{"formula": "FeNi3B4", "sg": "Pm, #6", "xc": "DFT (PBEsol)", "unit-cell edge length a [Å]": 3.906, "b-axis lattice constant [Å]": 2.964, "c-axis lattice parameter [Å]": 5.660}
{"formula": "BaPt5", "sg": "P6/mmm, #191", "case": "biaxially strained by -1.5% in the (0001) plane", "xc": "DFT (PBE)", "unit-cell edge length a [Å]": 5.520, "c-axis lattice parameter [Å]": 4.406, "experiment": "unstrained BaPt5 (P6/mmm): a = 5.51, c = 4.34 Å (quoted from Pearson's handbooks)"}